{"compound": "V₂Se₃", "space_group": "P2₁/m, #11", "method": "PET-OMat-S (machine-learned potential)", "enthalpy of formation [eV/atom]": -0.72}
{"compound": "Mg4Ag5Bi", "space_group": "P4/mmm", "system": "Mn substituting for Bi, 1 in 4", "method": "r²SCAN", "substitution energy [eV]": -0.23}
{"compound": "(110) Ni₃Fe surface", "space_group": "P4/mmm, #123", "system": "3.5 Å thick film", "method": "EAM (force field)", "E_surf [J m⁻²]": 1.88}
{"compound": "(110) TiTaMnIr surface", "space_group": "F4̄3m, #216", "system": "6.5 Å thick film", "method": "GGA-PBEsol", "nearest-neighbor distance averaged over all atoms [Å]": 2.586, "slab thickness between the outermost nuclei [Å]": 4.506, "minimum nearest-neighbour distance [Å]": 2.506}
{"compound": "V₂Pt₃Zn", "space_group": "P4/mmm, #123", "method": "GGA-PBEsol", "remark": "without LO-TO splitting", "highest-frequency Γ mode without LO–TO splitting [cm-1]": 310}
{"compound": "FeCo₃Al₂", "space_group": "P4/mmm, #123", "system": "neutral cobalt vacancy (V(Co)) (14-fold site), periodic cell with 24 atoms", "method": "PBEsol+DMFT", "largest persistent d-electron local moment in the paramagnet [μB]": 2.563, "largest unscreened (instantaneous) d-shell local moment [μB]": 2.780}
{"compound": "ScMnFeCoC", "space_group": "Pmmm, #47", "method": "r²SCAN", "DOS within ~0.4 eV of E_F [states/eV per atom]": 0.666, "near-E_F spin polarization [%]": -23.71, "highest spin moment of any atom [μB]": 2.145}
{"compound": "thortveitite-type In₂Ge₂O₇", "space_group": "C2/m, #12", "method": "r²SCAN", "length of lattice vector a [Å]": 6.699, "unit-cell edge length b [Å]": 8.825, "c lattice constant [Å]": 4.944, "experiment": "a = 6.647, b = 8.773, c = 4.918 Å (300 K, X-ray diffraction, on the paper's own axes)"}